Fe6In2SnSb (#187) / PBEsol+DMFT / largest long-lived d-shell local moment in the paramagnetic state 2.284 μB / maximum instantaneous local moment of a d shell 2.583 μB
Fe3Co3Pt2 (#69), -2.25% biaxial strain in the (010) plane / SevenNet-l3i5 (machine-learned potential) / volume 12.2 Å³/atom
Hg3S2Se (#160) / r²SCAN / bulk modulus K 55 GPa
Hf2VS2Se4 (#8), on the lattice of Hf2TaS2Se4 / r2SCAN+D3(BJ) / net spin moment 0.13 Bohr magnetons per atom
Nb5WCr4 (P4/mmm) / r²SCAN / C33 369.9 GPa / C44 34.76 GPa / Poisson's ratio from the Hill-averaged bulk and shear moduli 0.380 / vL (polycrystal) 5.605 km/s / polycrystalline transverse sound velocity 2.468 km/s / θD from the mean sound velocity 335.3 K
AlGaB4 (#71) / MS2 (remark: doubtful: it includes the strain energy of another functional's geometry) / ΔHf 0.15 eV atom⁻¹
CaAuAs (P-6m2), +2.4% uniaxial strain along [1-100] / GGA-PBEsol / volume 22.4 Å³/atom
CrB-type NbB (Cmcm) / PET-MAD-S 1.6 (machine-learned potential) / volume 11.5 Å³/atom; vs experimental value: volume 11.39 Å³/atom (diffraction)
C11b Cr2Al, -1% uniaxial strain along [100] / r²SCAN / cell parameter along the c axis 8.664 Å / density 5.897 g/cm³ / mean NN distance 2.438 Å / minimum first-shell distance around Cr 2.350 Å / maximum first-shell Cr–neighbour separation r_max 2.350 Å / ⟨ε⊥⟩ 0.272 %; vs experimental value: unstrained Cr2Al (I4/mmm): density 5.633 g/cm³ (X-ray); unstrained Cr2Al (tetragonal, I4/mmm): a = 3.004, c = 8.637 Å
C5H13Cl3N2Zn (#4) / HSE06+D3 / minimum first-shell distance around N 1.024 Å / maximum first-shell N–neighbour separation r_max 1.035 Å
Ba2AlSiP (#11) / PBE0 / theoretical direct band gap 1.576 eV
Si3Ge4 (#12), at 4 GPa / r²SCAN / maximum first-shell Si–neighbour separation r_max 2.372 Å / volumetric strain -4.266 %
HfZr2Ni4As4 (Pm), on the lattice of HfZr2Pd4As4 / GGA-PBEsol / power reflection coefficient at 589 nm 49.23 % / refractive index at 589 nm 3.318 / Im(ñ) at 589 nm 2.738 / refractive index at 193 nm 1.817 / Im(ñ) at 193 nm 2.313
PbCd3S4 (Pm) / LAK / electron effective mass 0.31 m0
cubic perovskite BaNbO3 (#221) / WC / volume 13.6 Å³/atom; vs experimental value: volume 13.18 Å³/atom (diffraction)
Ru4SiGe (#26) / MACE-MPA-0 (machine-learned potential) / volume 13.6 Å³/atom